Simulation summary

Crystal & Symmetry & System & Theory & Remark & Heat of formation [eV/atom] & measured \\
\hline
KZrSe$_{2}$F & P2$_{1}$/m & - & SevenNet-l3i5+D3(BJ) (machine-learned potential) & - & -2.0 & - \\
ordered LaScHf$_{0.5}$Zr$_{0.5}$Pt$_{2}$ & C222 & - & r2SCAN & - & -1.1 & - \\
BaIrRh2In4 & R-3m & - & LDA & doubtful: it includes the strain energy of another functional's geometry & -0.3 & - \\
ordered Mg$_{1.5}$Zn$_{1.5}$La & R3m & - & r2SCAN+SOC & doubtful: it includes the strain energy of another functional's geometry & -0.3 & - \\
famatinite-type Cu$_{3}$SbSe$_{4}$ & - & - & PET-OMAD-S (machine-learned potential) & - & -0.2 & formation enthalpy = -178 kJ/mol (at 298 K, by electromotive force measurements) \\
LaPt2Au2 & Immm & - & PET-MAD-S 1.6 (machine-learned potential) & doubtful: it relaxed to a cell whose proportions differ from the given one's by over 8% & -0.6 & - \\
RbGaBiH & P3m1 & - & PBEsol & - & -0.3 & - \\
Pd$_{2}$Co$_{2}$Ni$_{2}$Ge$_{3}$ & Amm2 & - & SevenNet-0 (machine-learned potential) & - & -0.4 & - \\
Sc2CF2 & P-3m1 & - & r2SCAN+D3(BJ) & - & -2.8 & - \\
ScHf$_{2}$NiCu$_{2}$Al$_{3}$ & Amm2 & - & HSE06 & doubtful: it includes the strain energy of another functional's geometry & -0.5 & - \\
Ta2RuCo5 & Cmmm & - & r2SCAN & - & -0.1 & - \\
TaCoCuAl & F-43m & - & r2SCAN+rVV10 & - & -0.3 & - \\
ordered Mg$_{0.25}$Zn$_{0.75}$Se$_{0.25}$S$_{0.25}$Te$_{0.5}$ & C2 & - & HSE06 & - & -0.8 & - \\
La$_{4}$Ni$_{3}$Sb$_{8}$ & P-4m2 & - & WC & doubtful: it includes the strain energy of another functional's geometry & -0.8 & - \\
Y4As3Sb & Cmmm & - & MS-B86bl & doubtful: it includes the strain energy of another functional's geometry & -1.5 & - \\
Al3InO4 & Amm2 & - & PBEsol & - & -2.2 & - \\
ordered Li$_{2}$RhAl$_{0.75}$Ga$_{0.25}$ & P-43m & - & r2SCAN & - & -0.5 & - \\
Y$_{5}$Ru$_{2}$O$_{12}$ & C2/m & - & SevenNet-l3i5 (machine-learned potential) & - & -2.7 & - \\
Ti$_{7}$NbN$_{8}$ & R-3m & - & PBEsol & - & -1.8 & - \\
La$_{2}$Co$_{2}$Pb$_{3}$GeSi$_{2}$ & C2 & - & MACE-MPA-0 (machine-learned potential) & - & -0.3 & - \\
CaSiN$_{2}$ (calcium silicon nitride) & I-42d & - & HSE06 & - & -1.3 & - \\
PtNb$_{2}$Se$_{6}$ & C2/m & 2D sheet, 1 layer & PET-OMat-S (machine-learned potential) & doubtful: it includes the strain energy of another functional's geometry & -0.7 & - \\
GeSi5 & Pmn21 & - & MS0 & doubtful: it includes the strain energy of another functional's geometry & 0.0 & - \\
TlAt (thallium astatide) & Fm-3m & - & PET-MAD-S 1.6 (machine-learned potential) & - & -0.8 & - \\